Computed values

HSE12s run on rhombohedral Ir-Rh-Ni-Al compound IrRh₂Ni₂Al₅ (R3m), (11-20) surface plane, 6.2 Å thick film finished: work function = 4.9 eV
r²SCAN run on Ir3Pt (R-3m), (11-20) surface, 8.2 Å film finished: surface energy per unit area = 2.8 J m-2
r²SCAN run on orthorhombic ordered In₀.₄Ga₀.₆P₀.₈As₀.₂ (Imm2), neutral P interstitial (Pᵢ), supercell of 30 atoms finished: computed maximum gap around the Fermi energy = 0.572 eV, computed gap between the highest occupied and lowest unoccupied levels = 0.000 eV
GW (G0W0 from r2SCAN) run on CaGa2As2 (P63/mmc) finished: computed maximum gap around the Fermi energy = 0.521 eV, computed gap between the highest occupied and lowest unoccupied levels = 0.521 eV
v2-sregTM run on TiW8 (I4/mmm) finished: computed bandgap = 0.0 eV
PBEsol run on tetragonal BaFe2As2 (I4/mmm) finished: average DOS within approximately ±0.4 eV of the Fermi level = 0.819 states/eV per atom
PBEsol+DMFT run on HfTiMnRh (P4mm) finished: largest paramagnetic-state d-shell local moment at long times = 0.111 Bohr magnetons, max. instantaneous d moment = 1.793 Bohr magnetons, quasiparticle mass renormalisation = 1.153
r²SCAN run on tetragonal Y-Sc-Rh compound Y₂ScRh₃ (P4/mmm) finished: average DOS within approximately ±0.4 eV of the Fermi level = 0.445 states/eV per atom
LDA run on MgAgInSe3 (Cm) finished: atomic volume = 26 Å3/atom
rVV10 run on monoclinic ordered Hf₀.₅Zr₀.₅Se₁.₅Te₀.₅ (Pm), neutral Te monovacancy (V_{Te}) (next to 2 Hf and 1 Zr), 24-atom cell, μ_i = μ_i(pure element) (remark: doubtful) finished: energy of formation = 2.8 eV
r²SCAN run on rhombohedral Zr-Ta-Ir-Ga compound ZrTa₂Ir₂Ga₂ (R-3m) finished: average DOS within approximately ±0.2 eV of the Fermi level = 0.256 states/eV per atom
HISS run on Gd2S3-type Sc₂O₃, (100) surface plane, 8.4 Å thick film finished: ionisation energy = 8.1 eV
PBEsol+DMFT run on MnFe2PtNi2 (P4mm) (remark: not the ground state) finished: largest paramagnetic-state d-shell local moment at long times = 3.404 Bohr magnetons, max. instantaneous d moment = 3.594 Bohr magnetons
PBEsol run on rhombohedral scandium gold germanide (Sc₄Au₃Ge) (R-3m), (10-10) surface plane, 5.5 Å thick film finished: work function = 3.6 eV
rVV10 run on MgMn2O8 (P-3m1), sheet, 1 layer finished: computed bandgap = 1.8 eV
HSE06 run on orthorhombic yttrium copper sulfide (YCuS₂) (P2₁2₁2₁), (001) surface plane, 18.5 Å thick film finished: ionisation energy = 6.2 eV
PBEsol run on tetragonal barium nickel tin antimonide (BaNi₂SnSb) (P4/nmm), (100) surface plane, 4.5 Å thick film finished: work function = 3.5 eV
SCAN run on cubic iron germanide (FeGe) (Pm-3m) finished: atomic volume = 12 Å3/atom; vs observed: FeGe (P213): volume 12.89 Å³/atom (diffraction)
LDA run on tetragonal Ni-Au-In compound NiAu₂In (P4/mmm), Cu dopant on an Au site (Cu_{Au}), substitution level 1/16 finished: average DOS within approximately ±0.4 eV of the Fermi level = 0.476 states/eV per atom
PBEsol run on LiCN₄H₂O, B dopant on a C site (B_{C}) in a sheet, substitution level 1/4 finished: total spin moment per cell = 1 Bohr magnetons, highest spin moment of any atom = 0.090 Bohr magnetons
r²SCAN run on Nb4VC2N3 (P3m1) finished: average DOS within approximately ±0.4 eV of the Fermi level = 0.480 states/eV per atom
HSE06 run on monoclinic barium vanadium oxide (Ba₂V₂O₇) (C2/m), (110) surface plane, 12.3 Å thick film finished: mean nearest-neighbour distance = 1.850 Å, film thickness measured between the outermost atomic centers = 10.21 Å, shortest interatomic distance = 1.660 Å
r²SCAN run on Ba4InO (I41/a), (001) surface, 4.5 Å film finished: average DOS within approximately ±0.2 eV of the Fermi level = 0.601 states/eV per atom
r²SCAN run on Li8Pb3 (C2/m), Ge substituting for Pb (14-fold site), 1 in 9 finished: energy of substitution = 0.2 eV